Computed values

- LaNiF₆ in P-1: r2SCAN+U volume 11.7 Å^3/atom
- Nd2O3 in Ia-3: HSE (remark: 4f levels left out) theoretical E_g 5.15 eV [measured: Nd2O3 (C-form, Ia-3): optical gap 4.0 eV (film, 298 K, UV absorption edge)]
- Ba2HfTe4 in Pbam: r2SCAN+rVV10 volume 37.5 Å^3/atom
- Na₂PdC₂ in P-3m1: r2SCAN+rVV10 mass per unit volume 3.33 g/cm³, decomposition energy ΔE_d (compound minus competing phases) 43 meV atom⁻¹, atomization energy per atom 4.42 eV/atom
- TaTe₄ (tantalum tetratelluride) in P4/ncc: r2SCAN+rVV10 volume 29.6 Å^3/atom [measured: TaTe4 (P4cc): volume 28.89 Å³/atom (diffraction)]
- Al₅O₆(AsO₄) in P2/m: r²SCAN volume 11.2 Å^3/atom
- Rb₂CrO₄ (dirubidium chromate) in Pnma, (0 1 0) facet, non-spin-polarized: r2SCAN+U surface energy per unit area 0.30 J/m2
- Mg₉In₁₄GeS₃₂ in Cmm2: r²SCAN compression modulus 71 GPa
- K₃SbO in P1: DD-RSH-CAM with spin-orbit coupling theoretical DD-RSH-CAM E_g(min. direct) − E_g(fundamental) 0.13 eV
- RbLiO in Cmce: HSE volume 16.6 Å^3/atom [measured: RbLiO (Pnma): volume 17.11 Å³/atom (diffraction)]
- Mo₃As (3 1 0) surface in Pm-3n: r²SCAN surface energy per unit area 1.76 J/m2
- Be₂NiMnAl₂O₈ in P2₁/c: r2SCAN+U compression modulus 223 GPa
- Fe₂Pt in I4/mmm: r²SCAN volume 13.2 Å^3/atom
- Li₂Cu₂SiTe₄ in Pnma: HSE theoretical direct band gap 1.52 eV
- KMg2InO4 in P2/m: r2SCAN+rVV10 magnetization M 0.00 μB/atom
- MoN₂H₂ in R3m: the RPA on parting layers (on PBEsol's orbitals, with r2SCAN+rVV10's spacing and relaxation) exfoliation energy in the random phase approximation 27.5 meV/Å²
- BaRuO₃ (barium ruthenium trioxide) in Pmn2₁: r2SCANh magnetization M 0.00 μB/atom [measured: BaRuO3 (3C cubic perovskite, Pm-3m): saturation moment per atom 0.16 μB]
- SnGe₁₂Si₄ in Fd-3m: HSE volume 26.2 Å^3/atom
- Co5Ga4Sb2 in C2/m, (001) surface, slab: large: RPBE (remark: relaxed again into space group R-3m, with a volume 11% larger than its try's) ΔE_Cl (RPBE) -0.02 eV
- Ti₄NiCd₄ (3 1 0) surface in I4/mmm: r²SCAN work function φ 3.98 eV
- Zn₄In₈Se₁₅S in P1: r²SCAN shear modulus 19 GPa, tensile modulus 49 GPa
- Sr₆CuFe₂WO₁₄ in C2: r2SCAN+U (remark: the magnetic order is undecided) largest atom-resolved magnetic moment 3.70 μ_B, J_s 0.26 T, magnitude of the spin polarisation of the Fermi-level density of states 100 %, energy advantage of parallel spin alignment over the best alternative arrangement -22 meV per magnetic atom
- LuInO₃ in P6₃cm: r²SCAN magnetization M 0.00 μB/atom
- Ca3V2O8 in R-3c, ion: Cu, by: interstitial, directions: 1: r2SCAN (on a learned potential's structures, which DFT didn't relax again where its forces were small, with any size correction from that potential's own relaxations) E_m (Cu_i, lowest-barrier path) 2.96 eV